Calculated properties

When CuHg4P3 (space group P-6m2, no. 187) (at 1 gigapascals) is calculated with PBEsol, the mean density of states in a window of roughly ±0.2 eV centred on EF is 0.360 states/eV per atom.

We ran PW91 on cubic STO (uniaxially strained by +1% along [001]) and found that its calculated band gap Eg is 1.79 eV. When unstrained SrTiO3 (Pm-3m) is measured, the band gap is 3.2 eV (powder, photoelectrochemical photocurrent spectrum).

We ran PBE on SiGe (space group I-4m2) and found that its conduction-band effective mass is 0.28 mₑ.

When a freestanding sheet of YInTe2Cl2 is calculated with PBEsol, the calculated Eg (direct) is 1.861 eV.

We ran PET-OMAD-S (machine-learned potential) on Sc5InN6 (space group Cmmm, no. 65) (+1.5% equibiaxial strain in (100), other strain components zero) and found that its energy relative to the unstrained structure is 7.355 meV per atom and its average in-plane stress (tensile positive) is 6.606 GPa.

When Hf2ZrGeS8 (space group P-42m, no. 111) (at 5 gigapascals) is calculated with LDA, the atomic volume is 18.1 A^3/atom.

When Ge3P4 (space group P6_3/m, no. 176) is calculated with PBE, the atomic volume is 24.2 A^3/atom.

We ran PBE on a freestanding sheet of Sn2SSe (fixed Ge2SSe cell) and found that its electron affinity (EA) is 3.14 eV.

We ran PBEsol on ZrSiO4 (space group I41md) (on the lattice of GeSiO4) and found that its mean nearest-neighbour (NN) spacing is 1.722 Å and its mean Zr-site bond distance (CN = 6) is 1.961 Å.

We ran PBE on TiPdSi2 (space group P2_1/m, no. 11) (+1.6% (100) biaxial strain) and found that its largest Ti–ligand distance in the first coordination shell is 2.792 Å and its strain perpendicular to the (100) plane is -1.641 %.

When Si3TiO8 (space group Cmmm, no. 65) is calculated with RPBE, the atomic volume is 11.1 A^3/atom.

We ran PBEsol on Cu4NH (space group P-43m, no. 215) (+1.2% (001) biaxial strain) and found that its lowest zone-center optical phonon frequency (negative if imaginary) is 49.82 1/cm.

When rocksalt cadmium selenide is calculated with RPBE, the mean carrier speed at the Fermi energy is 3.910 10⁵ m/s, the polycrystalline shear modulus in the Voigt-Reuss-Hill approximation is 25.47 GPa, the Young's modulus E in the Hill approximation is 65.94 GPa and the E − EWZ is 195.8 meV per atom. Experimentally, CdSe (P63mc) has a shear modulus of 15.3 GPa and a Young's modulus of 50 GPa.

When InAlSb2 (space group P3m1) (+2% uniaxial strain along [11-20], other dimensions held) is calculated with LDA, the mh* (harmonic average over directions) is 0.079 mₑ, the energy relative to the unstrained structure is 3.359 meV per atom and the uniaxial stress (+ tensile, − compressive) is 1.704 GPa.

When Co2Ni3CuAl6 (space group Cm, no. 8) (uniaxially strained by -4.5% along [001]) is calculated with PBE, the largest Cu–ligand distance in the first coordination shell is 2.968 Å and the mean strain normal to the load axis is 1.383 %.

We ran WC on Rb4Cl3Br (space group Pmmm, no. 47) (fixed Cs4Cl3Br cell) and found that its calculated Eg (direct) is 4.197 eV.